## Sc2MoAl5 (space group I4mm), at the lattice parameters of Sc2MoGa5
HSE06 hybrid DFT results
calculated band gap: 0.00 eV

## ordered GaP0.125As0.625Sb0.25 (space group R3m)
DFT-LDA results
calculated band gap: 0.00 eV

## RbBrCl2 (space group R-3m)
HSE06 hybrid DFT results
calculated band gap: 3.77 eV

## MgCd2Zn2O5 (space group R3m)
HSE06 hybrid DFT results
calculated band gap: 1.78 eV

## In5GaP5As (space group P3m1), biaxially strained by +2% in the (11-20) plane
HSE06 hybrid DFT results
calculated band gap: 0.65 eV

## TiIrPtCo (space group Pmmm)
LAK results
calculated band gap: 0.00 eV

## InGaAl2Sb4 (space group P-4m2)
SCAN results
calculated band gap: 0.59 eV

## TiMo2Si2C5 (space group R3m), +2% biaxial strain in the (0001) plane
DFT-LDA results
calculated band gap: 0.00 eV

## MgYCuP2 (space group P3m1)
AM05 results
remark: doubtful: the gap is so narrow that the bands may be crossed or inverted
calculated band gap: 0.14 eV

## β-V2O5 (space group P21/m)
DD-r2SCANH results
calculated band gap: 3.16 eV
measured: V2O5 (Pmmn): optical gap 2.31 eV (powder, diffuse reflectance)

## ordered Ge0.5Sn0.5 (space group Pmma)
WC results
calculated band gap: 0.00 eV

## RbSc2F7 (space group Cmmm)
HSE06 hybrid DFT results
calculated band gap: 8.28 eV